Simulation summary

formula; symmetry; system; functional; remark; mean atomic volume [A^3/atom]; expt.
Ba2SrTi3O9; Cmmm, #65; -; r2SCAN; -; 12.5; -
YPt2Si2; I4/mmm, #139; -; PBE; -; 17.4; -
MgCd2HgS4; P3m1; -; r2SCAN; -; 24.9; -
demicheleite-(Br) (bismuth sulfobromide); -; -; PBE+D3; -; 28.1; volume 26.00 Å³/atom (diffraction)
NbZr3Se8; Pmm2, #25; -; GFN1-xTB (tight binding); doubtful: it relaxed to a cell whose proportions differ from the given one's by over 8%; 22.4; -
cubic gallium nitride; -; +0.8% uniaxial strain along [001]; PBE; -; 11.8; unstrained GaN (P63mc): volume 11.52 Å³/atom (diffraction)
La2AlAs3; P-6m2, #187; at 0.5 GPa; PET-OMAD-S (machine-learned potential); -; 25.3; -
WCrGe2Si2; Amm2; -2% biaxial strain in the (100) plane; r2SCAN; -; 13.1; -
ordered CdSe0.5Te0.5; P3m1, #156; +1.5% biaxial strain in the (0001) plane; PBE; -; 33.6; -
Ge9C; R3m; -; GFN1-xTB (tight binding); -; 22.0; -
HfZr2S6; P-3m1; -; rev-vdW-DF2; -; 22.2; -
AgCuO; Cmme; -; PBE+D3; -; 15.5; -
ordered LiCaSb0.5As0.5; Pmm2, #25; -2.4% uniaxial strain along [100]; PET-MAD-S 1.6 (machine-learned potential); -; 23.0; -
Pt2NiCu9; P4/mmm, #123; -; EAM (force field); -; 11.7; -
BaCuZrO4; I4mm; at 8 GPa; PBE; -; 13.1; -
perovskite samarium chromite; -; -; PBE+U; -; 11.8; SmCrO3 (Pm-3m): volume 11.50 Å³/atom (diffraction)
Ca2Mg3Si; R-3m, #166; -; PET-OMAD-S (machine-learned potential); -; 24.3; -
manganese metagermanate; R3c, #161; at 7.5 GPa; PET-OMat-S (machine-learned potential); not the ground state; 10.0; MnGeO3 (Pbca) at ambient pressure: volume 12.20 Å³/atom (diffraction)
Sn2GeSi; Pmm2; -0.75% biaxial strain in the (100) plane; PET-OMAD-S (machine-learned potential); -; 27.3; -
Fe2Ge3; P-4c2, #116; -; LDA; -; 12.9; -
ruthenium diselenide; Pnnm, #58; -; PBE; -; 19.0; RuSe2 (Pa-3): volume 17.42 Å³/atom (diffraction)
copper(I) vanadate; I-42m, #121; -; PBE; -; 11.9; -
ordered Sc0.5In0.5N; P3m1, #156; -; MACE-MPA-0 (machine-learned potential); -; 15.1; -
Ga5SbP6; P3m1; -; PBEsol; -; 21.4; -